How well do first-principles methods describe 6R-CaGe2?

Lattice constant c: calculated: GGA-PBE 30.4 Å; GGA-PBEsol 29.91 Å; r²SCAN 30.37 Å | experiment: 30.645 Å (6-layer polytype, powder, X-ray diffraction)
Lattice constant a: calculated: GGA-PBE 4.053 Å; GGA-PBEsol 3.991 Å; r²SCAN 4.004 Å | experiment: 3.949 Å (C12)